{"formula": "Zr3Se4Te2", "sg": "P3m1", "xc": "LAK", "density of states within about 0.2 eV of the Fermi level [states/eV per atom]": 0.106}
{"formula": "PbSn", "sg": "R-3m", "case": "-1.5% biaxial strain in the (10-10) plane", "xc": "MACE-MPA-0 (machine-learned potential)", "volume [Å³/atom]": 30}
{"formula": "Zr7NbN8", "sg": "C2/m", "xc": "DFT (PBEsol)", "calculated band gap [eV]": 0.0}
{"formula": "ordered GeS0.8Se0.2", "sg": "I4/mmm", "xc": "DFT-LDA", "energy of formation [eV/atom]": -0.3}
{"formula": "chalcopyrite MgSiN2", "case": "-2.4% biaxial strain in the (001) plane", "xc": "r2SCAN meta-GGA", "remark": "without LO-TO splitting", "top optical phonon [cm-1]": 897, "experimental value": "unstrained MgSiN2 (wurtzite-derived orthorhombic, Pna21): highest zone-centre phonon = 1026 cm⁻¹ (powder, Raman)"}
{"formula": "Hf2Nb2CrN5", "sg": "I4/mmm", "case": "-2.4% biaxial strain in the (001) plane", "xc": "DFT (PBEsol)", "calculated band gap [eV]": 0.0}
{"formula": "SrPbNb2O6", "sg": "P4/mmm", "xc": "vdW-DF-cx", "energy of formation [eV/atom]": -2.7}
{"formula": "ZrNbSiGe", "sg": "Pmm2", "xc": "PET-OMat-S (machine-learned potential)", "lowest optical phonon at the zone centre (negative if imaginary) [cm⁻¹]": 27.14}
{"formula": "hcp Co", "sg": "P63/mmc", "case": "+0.8% biaxial strain in the (0001) plane", "xc": "DFT (PBEsol)", "remark": "doubtful", "mean Fermi velocity [10⁵ m/s]": 3.494}
{"formula": "ordered In0.75Ga0.25Te0.5Se0.5", "sg": "P3m1", "xc": "PBE+D3(BJ)", "lowest optical phonon at the zone centre (negative if imaginary) [cm⁻¹]": 18.63}
{"formula": "Nb2CSb", "sg": "P63/mmc", "case": "on the lattice of Nb2CAs", "xc": "DFT (PBEsol)", "remark": "without LO-TO splitting", "top optical phonon [cm-1]": 695}
{"formula": "BaSnS3", "sg": "R3m", "xc": "DFT (PBE)", "energy of formation [eV/atom]": -0.7}